cubic gallium arsenide, (110) facet, 10.1 Å thick by RPBE (remark: doubtful: it includes the strain energy of another functional's geometry) → γ_surf 0.45 J/m2; vs experimental value: surface energy = 0.73 J/m² (single crystal, (110) face, indentation bend fracture)
tetragonal strontium lead titanium oxide (SrPbTi2O6) (I-42m) by GGA-PBE (remark: doubtful: the cell and its end members may not have kept one structure) → mixing enthalpy with respect to I4/mcm SrTiO3 and I4/mcm PbTiO3 -0.487 meV/atom
InGa2Al3As2P4 (Cm) by r²SCAN → direction-averaged hole mass mh (harmonic mean) 0.312 mₑ, mixing enthalpy with respect to Cm InGa2Al3As6 and Cm InGa2Al3P6 1.926 meV/atom
ScAlN2 (Pna21) by DFT-LDA (remark: doubtful: it includes the strain energy of another functional's geometry) → ΔHf -2.04 eV atom⁻¹
calcite-type indium borate by HSE06@PBE → calculated largest gap near EF 4.315 eV, calculated occupied-unoccupied gap 4.315 eV; vs experimental value: band gap = 5.4 eV (powder)
tetragonal zinc chromite (ZnCr2O4) (I4_1/amd) by revPBE → highest spin moment of any atom 2.635 Bohr magnetons
face-centered cubic platinum by MEAM (force field) → average volume per atom 15.0 Å³/atom; vs experimental value: volume = 15.09 Å³/atom (diffraction)
Ag-Sc compound AgSc, thin film exposing the (110) face, thickness of about 7 Å, with substitution of the outermost Sc by La by GGA-PBE → average DOS within approximately ±0.2 eV of the Fermi level 1.224 states/eV per atom